Bulk modulus: theory against experiment

hcp Tc (P63/mmc): calculated: PBEsol 330.2 GPa; r2SCAN 319 GPa; LDA 343 GPa; PBE 302.2 GPa; HSE06 343 GPa | measured: 281 GPa (hcp, polycrystal, 298 K); 288 GPa (X-ray diffraction in a diamond anvil cell to 67 GPa); 278 GPa (hcp, polycrystal, 298 K)
CsH (Pm-3m): calculated: PBE+D3(BJ) 13.68 GPa; SevenNet-0 (machine-learned potential) 20.69 GPa; PBE 13.58 GPa; PBEsol 14.69 GPa; r²SCAN+rVV10 16 GPa | measured: 14.2 GPa (8-coordinate, high-pressure phase)
buetschliite (K2Ca(CO3)2): calculated: HSE06 45.4 GPa; vdW-DF2 50.8 GPa; PBE0 45.4 GPa; r2SCAN 53.2 GPa; PBE 40.6 GPa | measured: 48.8 GPa (single crystal, 298 K, single-crystal synchrotron XRD in helium to 6 GPa); 46.9 GPa (single crystal, 295 K, single-crystal and powder synchrotron XRD in a diamond anvil cell)
Re2P (Pnma): calculated: PBE0 342 GPa; HSE06 339 GPa; PBEsol 325 GPa; LDA 335 GPa; r²SCAN+D3 326 GPa | measured: 304 GPa (powder)
CsI3 (Pnma): calculated: r²SCAN+rVV10 11 GPa | measured: 5 GPa (high-pressure X-ray diffraction); 5.6 GPa (high-pressure X-ray diffraction)
rock-salt MgSe (Fm-3m): calculated: LDA 69.43 GPa; r²SCAN+rVV10 68 GPa; PBEsol 65.46 GPa; PBE 60.91 GPa; r2SCAN 66.2 GPa | measured: 62.8 GPa (powder, energy-dispersive X-ray diffraction under pressure)
cubic perovskite BaSnO3: calculated: HSE06 159.8 GPa; PBE 133.1 GPa; r2SCAN 159 GPa; PBEsol 150.9 GPa; optB86b-vdW 145.7 GPa | measured: 178 GPa (cubic perovskite, powder, high-pressure x-ray diffraction); 146 GPa (cubic, ceramic); 145.87 GPa (ceramic, 298 K, 95% dense, derived from measured E and G); 145.8 GPa (polycrystal, 95% dense, ultrasonic pulse-echo)
monoclinic YBO3: calculated: r2SCAN 176 GPa | measured: 164 GPa (monoclinic pseudo-vaterite, high-pressure powder XRD)